Relaxed structures from a DFT study of interstitial Ru in BN (P63/mmc)

They can include metastable forms and reference structures, such as a clean host or a free molecule. Learned potentials proposed many of the starting structures, and made any amorphous part.

A periodic cell (B48N48Ru, charge -2), relaxed in r2SCAN+rVV10 with forces of up to 0.31 eV/Å left:
97
Lattice="3.7508 -6.4965 6.5286 -7.5016 0 6.5286 -5.001 -8.662 0" pbc="T T T"
N -4.997 -5.771 1.599
B -3.75 -5.056 1.64
B -3.764 -9.375 1.7
B -5.007 -7.235 1.693
B -2.495 -7.213 1.7
N -2.488 -5.765 1.67
B -1.242 -5.037 1.683
N -3.751 -3.615 1.688
N -3.727 -7.924 1.81
N -1.244 -3.601 1.777
B -2.51 -2.889 1.842
B 0.008 -2.866 1.775
B -1.293 -0.746 1.927
N -6.251 -7.926 2.02
N 0.016 -1.444 2.016
N -2.554 -1.477 2.052
B -5.001 -1.43 4.743
B -3.756 -12.271 4.833
N -2.498 -11.542 4.806
N 1.231 -5.029 4.782
B -6.257 -3.613 4.821
N -5 -2.886 4.825
N -5.007 -11.541 4.924
B -7.504 -10.103 4.939
B -5.002 -10.103 4.945
B -2.494 -10.107 4.889
N -8.746 -9.381 4.883
N -3.748 -9.383 4.948
N -1.245 -9.376 4.909
B -8.753 -7.939 4.869
B -6.252 -7.941 4.948
B -3.748 -7.942 4.939
B -1.236 -7.929 4.933
N -7.501 -7.22 4.935
N -2.499 -7.215 4.935
N 0.003 -7.205 4.926
B -7.502 -5.778 4.898
B -5.003 -5.78 4.917
B -2.503 -5.771 4.926
B 0.006 -5.76 4.876
N -6.249 -5.062 4.885
N -3.755 -5.052 4.918
N -1.259 -5.046 4.913
B -3.76 -3.604 4.902
B -1.254 -3.604 4.931
N -2.506 -2.886 4.95
N -6.252 -9.382 4.986
N -4.999 -7.221 4.955
Ru 3.135 -6.859 6.562
N -6.237 -12.267 8.111
B -7.488 -11.541 8.094
B -4.985 -11.546 8.118
B -2.488 -11.55 8.126
N -9.991 -10.097 8.126
N -7.49 -10.096 8.109
N -4.99 -10.098 8.105
N -2.494 -10.102 8.11
B -8.748 -9.375 8.133
B -6.24 -9.373 8.117
B -3.739 -9.376 8.111
N -6.238 -7.929 8.12
N -3.741 -7.932 8.094
B -4.987 -7.206 8.116
B -2.49 -7.214 8.132
N -4.988 -5.762 8.089
N -2.486 -5.769 8.099
B -6.238 -5.036 8.136
B -3.735 -5.043 8.103
N -3.737 -3.598 8.076
B -4.99 -2.871 8.113
N -3.741 -12.273 8.151
B -1.244 -9.383 8.165
N -8.737 -7.93 8.176
N -1.247 -7.941 8.173
B -7.49 -7.208 8.153
N -7.489 -5.762 8.159
B -1.231 -5.054 8.15
N -6.243 -3.594 8.15
B -3.734 -13.721 8.293
B -0.001 -7.23 8.343
N 0.007 -5.778 8.269
N -8.725 -13.675 11.037
B -7.493 -14.428 11.148
N -4.998 -7.213 11.089
N -2.456 -7.209 11.058
B -8.738 -12.268 11.225
N -6.24 -13.709 11.302
B -6.248 -12.269 11.345
N -7.49 -11.534 11.32
N -3.741 -9.411 11.3
N -4.997 -11.555 11.398
B -7.485 -10.093 11.409
B -4.987 -10.104 11.381
N -6.239 -9.382 11.439
B -6.214 -7.915 11.447
B -3.725 -7.928 11.371
B -4.976 -5.755 11.371
